CsGaS2-mC16 was studied in PBE, where its cell parameter a equals 7.732 angstrom, its b lattice parameter equals 12.39 angstrom, its c-axis length equals 6.006 angstrom, its density ρ equals 3.342 g cm⁻³, its average nearest-neighbour interatomic distance equals 2.675 angstrom and its β (conventional cell) equals 112.9 deg. In the lab, it shows a = 7.388, b = 12.128, c = 5.899 Å (monoclinic KFeS2 type, chains, single crystal, 293 K, single-crystal XRD, on the paper's own axes).

Within PBEsol, ordered MgSe0.75Te0.25 (Cm) is found to have a cell parameter a of 14.21 angstrom, a b lattice parameter of 4.289 angstrom, a c-axis length of 7.417 angstrom, a density ρ of 3.447 g cm⁻³, an average nearest-neighbour interatomic distance of 2.592 angstrom and a β (conventional cell) of 100.2 deg.

hcp Ag (P63/mmc) was studied in r²SCAN, where its cell parameter a equals 2.904 angstrom, its c-axis length equals 4.755 angstrom, its density ρ equals 10.31 g cm⁻³, its average nearest-neighbour interatomic distance equals 2.904 angstrom and its average nearest-neighbor distance around Ag (CN = 12) equals 2.907 angstrom. As measured, it has a = 2.93, c = 4.79 Å (diffraction). As measured, Ag (Fm-3m) has a density of 10.5 g/cm³ (bulk).

P substituting for Si (site 5 of 9) in GeSi3 (P3m1) (1 in 27) was studied in r²SCAN, where its cell parameter a equals 3.876 angstrom, its c-axis length equals 18.97 angstrom, its mean dopant–neighbour distance over the 4 closest atoms equals 2.368 angstrom and its change in average atomic volume equals -0.563 %.